Computed values

Calculations on Ca4H7F in P-43m with HSE06 yield an onset of strong absorption (10 per μm) of 5.098 eV, a reflectance at 589 nm of 8.994 %, a refractive index at 589 nm of 1.857, an extinction coefficient at 589 nm of 0.001, a refractive index at 193 nm of 1.713 and an extinction coefficient at 193 nm of 1.067.
Calculations on the (10-11) surface of MgBe2N2 (magnesium beryllium nitride) in #164 (thickness t = 9.1 Å) with TASK (remark: doubtful) yield a calculated band gap of 3.66 eV.
With r²SCAN+D3(BJ), we obtain for a two-dimensional crystal of Sb2SeTe2 in #10 (2 layers thick) a calculated smallest direct gap of 0.572 eV. As measured, bulk Sb2SeTe2 (alloy, R-3m) has a band gap of 0.42 eV (98 K, FTIR).
With HSE06, we obtain for a slab cut parallel to the (110) plane of intermetallic PtAg (approximately 8 Å thick, {100} in cubic notation, with copper replacing the outermost silver) a density of states within about 0.2 eV of the Fermi level of 0.325 states/eV per atom.
With r²SCAN, we obtain for Sb substituting for Ge in Hf4GeC2Bi in P-6m2 (1 in 4) a substitution energy of 0.21 eV.
Calculations on the point defect Ta_Ti in WTiC2 (tungsten titanium carbide) in #25 (1/8 substitution) with r²SCAN yield a lattice constant a of 2.789 Å, a lattice constant b of 2.957 Å, a lattice constant c of 5.170 Å, a mean distance from the doped site to its 6 nearest neighbours of 2.238 Å and a change in volume per atom of 0.473 %.
Calculations on the neutral point defect N_S in Sc4SnN2S in #187 (32 atoms per supercell, pure elements as reference) with LDA (remark: doubtful: it includes the strain energy of another functional's geometry) yield a formation energy of 1.72 eV.
With GGA-PBEsol, we obtain for the neutral point defect Vac_Ti in Cu4TiTe4 (copper titanium telluride) in #121 (36 atoms per supercell, pure elements as reference) (remark: doubtful) a formation energy of 2.89 eV.